## ScTaP2 (space group No. 164)
DFT (PBE) results
remark: doubtful: it includes the strain energy of another functional's geometry
ΔHf: -1.09 eV atom⁻¹

## wurtzite ZnSe (space group No. 186)
MS2 results
atomic volume: 22.6 Å^3/atom
expt.: volume = 22.39 Å³/atom (diffraction)

## Bi-I
DFT (PBEsol) results
remark: doubtful
average DOS within approximately ±0.2 eV of the Fermi level: 0.066 states/eV per atom

## AgGa2 (space group No. 123)
r2SCAN meta-GGA results
remark: doubtful: it includes the strain energy of another functional's geometry
ΔHf: 0.05 eV atom⁻¹

## YLuAl2O6 (space group No. 164), (0001) in-plane biaxial strain of -3.6%
DFT (PBEsol) results
computed energy gap: 3.92 eV

## In3Al2P3As2 (space group No. 8), +1.5% (001) biaxial strain, out-of-plane dimension fixed
PET-OMat-S (machine-learned potential) results
energy difference ΔE with respect to the unstrained lattice: 4.885 meV per atom
average in-plane stress (tensile positive): 2.027 GPa

## O3-NaCoO2, at a pressure of 20 GPa
B3LYP results
remark: doubtful: the step to a band edge, which was taken from another method's bands, may not hold here
computed Eg (direct): 4.309 eV

## Rb2ThF6 (space group No. 189), keeping the K2ThF6 lattice
r2SCAN meta-GGA results
remark: without LO-TO splitting
maximum zone-center phonon frequency (no LO-TO splitting): 471 cm^-1

## Pt5RuGe2Si (space group Pm)
DFT (PBE) results
ΔHf: -0.36 eV atom⁻¹

## Sr2MnZn2F10 (space group C2/m)
PBE+U results
ΔHf: -3.27 eV atom⁻¹

## TiFeH2 (space group Cmmm), started as P2/m
DFT (PBE) results
remark: not the ground state; doubtful
lattice parameter b: 7.006 Å

## WMoS2Se2 (space group No. 8), (100) in-plane biaxial strain of -1.5%
GFN1-xTB (tight binding) results
remark: doubtful: it relaxed to a cell whose proportions differ from the given one's by over 8%
hole eff. mass (directional harmonic avg.): 0.973 m_0
energy difference ΔE with respect to the unstrained lattice: 5.030 meV per atom
average in-plane stress (tensile positive): -3.061 GPa